Simulation summary

With r²SCAN, we obtain for the (11-20) surface of NbP [P-6m2] (4.9 Å film) a work function of 4.4 eV.
With PBE, we obtain for Pt6CoNiSi8 [Cm] (remark: doubtful: it includes the strain energy of another functional's geometry) an energy of formation of -0.6 eV per atom.
With GFN1-xTB (tight binding), we obtain for ordered Sn0.125Si0.875 [Fmm2, orthorhombic] a volume of 23 Å³ per atom.
Calculations on MoSeTe [R3m, rhombohedral] with LDA yield a lowest optical phonon at the zone centre (negative if imaginary) of 141.5 cm⁻¹.
Calculations on a neutral Fe vacancy (next to 8 Fe and 4 Pt) in Fe12Pt3Pd [I4/mmm] (32-atom cell, from the pure elements) with PET-OMat-S (machine-learned potential) yield a defect formation energy of 1.4 eV.
Calculations on Li2AgP [P63/mmc, hexagonal] with PBE yield an energy of formation of -0.5 eV per atom.
With r²SCAN, we obtain for a (10-10) slab of wurtzite zinc selenide (6.9 Å film) an electron affinity of 3.6 eV. When ZnSe (F-43m) is measured, the electron affinity is 3.9 eV.
Calculations on a (10-10) slab of silicon carbide (SiC) [P63/mmc, hexagonal] (9.9 Å film) with PBE+D3 yield a computed band gap of 0.0 eV. Experimentally, bulk SiC (α (hexagonal), P63mc) has a band gap of 3.0 eV.
Calculations on InGaAsBi [R3m, rhombohedral] with r²SCAN yield a volume of 30 Å³ per atom.
Calculations on a sheet of ZrSe3 [P21/m] (1 layer) with PBE+D3(BJ) yield an ionization potential of 5.2 eV.
With PBEsol, we obtain for a (001) slab of Ta3V2C5 [Immm, orthorhombic] (23.0 Å film) a surface energy of 3.8 J/m².
Calculations on lithium metasilicate (Li2SiO3) [Cmc21, orthorhombic] with r²SCAN yield a lattice constant a of 9.359 Å, a lattice constant b of 5.357 Å and a lattice constant c of 4.644 Å. When Li2SiO3 (Cmc21) is measured, a = 9.394, b = 5.404, c = 4.649 Å (298 K, diffraction, on the paper's own axes).
Calculations on a (11-20) slab of GaAl2P3 [P3m1, trigonal] (7.7 Å film) with PBE (remark: doubtful: it includes the strain energy of another functional's geometry) yield a surface energy of 0.8 J/m².
Calculations on a (010) slab of In4NPAs2 [Cm, monoclinic] (4.1 Å film) with PET-OMat-S (machine-learned potential) yield a surface energy of 0.4 J/m².
With rev-vdW-DF2, we obtain for Sn2Ge2SeS2Te [Pm, monoclinic] (remark: doubtful: the gap is so narrow that the bands may be inverted) a hole mass (harmonic mean over directions) of 0.283 m_e.
With r²SCAN, we obtain for the (001) surface of GaAlS3 [C2/m] (20.3 Å film) an electron affinity of 4.9 eV.